crystal  space group  system  expt.  method  atomic volume [Å3/atom]
CoPtSe4  P2/m  +3% uniaxial strain parallel to [010]  -  r2SCAN+rVV10  19.3
HfGeN2O  I4mm  -  -  PBEsol  15.2
Ga2SbSe4  I4/m  -  -  LDA  24.4
NbV5Sn2  P-4m2  -  -  PBEsol  15.3
ScZrPSe  R3m  -  -  SCAN+rVV10  19.5
geikielite (MgTiO3)  -  -3.6% uniaxial strain parallel to [1-100]  unstrained MgTiO3 (R-3): volume 10.25 Å³/atom (diffraction)  WC  10.1
Ti2Al2CN  Imm2  -  -  r2SCAN+SOC  12.2
WZrTe4  R3m  -  -  rVV10  28.8
Ca2LaNbO6  R3  (0001) in-plane biaxial strain of +2%  -  r2SCAN  14.7
La2Ru3Co  R-3m  -  -  BEEF-vdW  18.7
Mg4SeTe3  Cmmm  -  -  PBEsol  24.4
Ga4P3Bi  P-43m  -  -  GFN1-xTB (tight binding)  25.8
InGaAl2N3As  Pm  -  -  OFR2  14.3
YCuIn5  P4/mmm  -  -  PET-OMAD-S (machine-learned potential)  22.5
Hf2RhGa  P4/mmm  -  -  PBEsol  17.3
Li2AgZn  P4/mmm  pressure: 6 GPa  -  r2SCAN+rVV10  13.2
K2LiAlH6  Fm-3m  at 4.5 GPa  -  PBEsol  10.2
PdAg3Zn4  P4/mmm  -  -  N12  15.2
Sn3SeS5  P3m1  (0001) in-plane biaxial strain of +1.5%  -  rVV10  24.5
SiSSe  Cmmm  pressure: 2 GPa  -  PET-MAD-S 1.6+D3(BJ) (machine-learned potential)  22.3
TiZrSnSe6  R3  -  -  r2SCAN+rVV10  25.0
AlGaSb2O8  P2  (001) in-plane biaxial strain of -1%  -  PET-OMat-S (machine-learned potential)  10.5
InAl3Sb4  Pmm2  +0.8% uniaxial strain parallel to [100]  -  r2SCAN  30.9
BaSr2Zn  I4/mmm  -  -  HSE06  45.3